formula & symmetry & case & method & calculated minimum vertical band gap [eV] & experiment \\
\hline
BiSbTe2I2 & Pm & - & r2SCAN+D3(BJ) & 1.259 & - \\
ordered ZnS0.5Te0.5 & R3m & - & hybrid DFT (HSE06) & 1.271 & - \\
AgZnSO4F & C2/c & - & GW (G0W0@r2SCAN) & 5.436 & - \\
Ga2Se2Te & I41md & under biaxial strain of -4.5% in the (110) plane, other dimensions fixed & TPSS & 1.651 & - \\
ScCu3Ga2O6 & P-3m1 & at the lattice parameters of ScCu3In2O6 & rev-vdW-DF2 & 0.740 & - \\
wurtzite cadmium telluride & - & -0.75% biaxial strain parallel to (11-20) & DFT (r2SCAN) & 1.214 & CdTe (P63mc): band gap 1.47 eV (film, UV-Vis absorption) \\
LiSi2P3 & Imm2 & - & hybrid DFT (HSE06) & 0.763 & - \\
Ga3PAsSb & Imm2 & at the lattice parameters of Al3PAsSb & MS0 & 0.486 & - \\